Calculated properties

Within r2SCAN+D4, S₂O₃Cl₃ (C2, No. 5) is found to have a magnetic moment of 0.0 μB per atom.
Within r2SCAN+rVV10, stannite CdCu₂GeTe₄ is found to have a magnetic moment of 0.0 μB per atom.
RhNbGe (Pnma, No. 62) was studied in r2SCAN, where its B0 equals 221 GPa.
CaCo2NiB2 (Cmmm) (no spin) was studied in r2SCAN, where its theoretical band gap Eg equals 0.0 eV.
L12 MnNi3 (Pm-3m) was studied in r2SCAN, where its crystal density equals 8.59 g/cm^3, its cohesive energy equals 4.50 eV atom⁻¹ and its total density of states (TDOS) at EF equals 0.44 per eV per atom.
Cd₂CaAs₂ (P3̄m1, No. 164) was studied in PBE, where its crystal density equals 5.57 g/cm^3, its formation energy ΔEcp relative to the most competing phases equals -68 meV per atom and its cohesive energy equals 2.47 eV atom⁻¹. As measured, Cd2CaAs2 (P-3m1) has a density of 5.74 g/cm³ (CaAl2Si2 type, X-ray density, X-ray diffraction).
Within r2SCAN+rVV10, CoNiPS₃ (Pmn2₁, No. 31) is found to have a magnetic moment of 0.0 μB per atom.
Within HSE06, Co4Fe5Ge3O16 (C2) is found to have a maximum atomic magnetic moment μ_max of 3.77 Bohr magnetons, a magnetization of 0.95 T and an energy of the lowest non-ferromagnetic order relative to the ferromagnetic state of -56 meV per magnetic atom.
ytterbium trihydride (YbH₃) (Fm3̄m, No. 225) was studied in r2SCAN, where its maximum atomic magnetic moment μ_max equals 0.50 Bohr magnetons, its magnetization equals 0.00 T, its abs((N_↑ − N_↓)/(N_↑ + N_↓)) at EF equals 0.0 % and its energy of the lowest non-ferromagnetic order relative to the ferromagnetic state equals -8 meV per magnetic atom.
cubic perovskite potassium manganese fluoride (Pm3̄m, No. 221) (transition: Néel) was studied in r2SCAN+U fit to orders, where its Weiss temperature θ from a fit to spin-configuration energies equals -134 K, its magnon band width W_mag (fit to spin configurations) equals 13 meV and its spin-wave velocity (total-energy mapping) equals 4.7 km/s. As measured, it has a Curie-Weiss temperature of -158 K (single crystal, Curie-Weiss fit above 200 K, magnetic susceptibility).
Within r2SCAN, Mg₂Y₅H₈ (I4/mmm, No. 139) is found to have a magnetic moment of 0.0 μB per atom.
Within HSEsol, Ga2TeSe2 (I41md) is found to have a mean atomic volume of 28 Å³/atom. Experiment gives Ga2TeSe2 (I41md) a volume of 28.26 Å³/atom (diffraction).